## PbCdSe2 (space group No. 160)
DFT-LDA results
formation enthalpy: -0.35 eV atom⁻¹

## GdNi2In7 (space group No. 139)
PBE+U results
formation enthalpy: -0.26 eV atom⁻¹

## AlB2Sb3 (space group No. 63)
PET-OMat-S (machine-learned potential) results
remark: doubtful: it includes the strain energy of another functional's geometry
formation enthalpy: 0.82 eV atom⁻¹

## Ru2FeNi (space group C2/m)
GGA-PBEsol results
formation enthalpy: 0.15 eV atom⁻¹

## La3Ir8Ag (space group No. 160)
GGA-PBE results
remark: doubtful: it includes the strain energy of another functional's geometry
formation enthalpy: -0.40 eV atom⁻¹

## rhombohedral antimony selenide
optB88-vdW results
formation enthalpy: -0.28 eV atom⁻¹
expt.: Sb2Se3 (Pnma): formation enthalpy = -128 kJ/mol, or -0.265 eV per atom (at 298.15 K, by direct synthesis calorimetry)

## BiSb3Se3Te3 (space group No. 160)
rev-vdW-DF2 results
formation enthalpy: -0.22 eV atom⁻¹

## Au2AsCl (space group No. 160)
GGA-PBE results
formation enthalpy: 0.07 eV atom⁻¹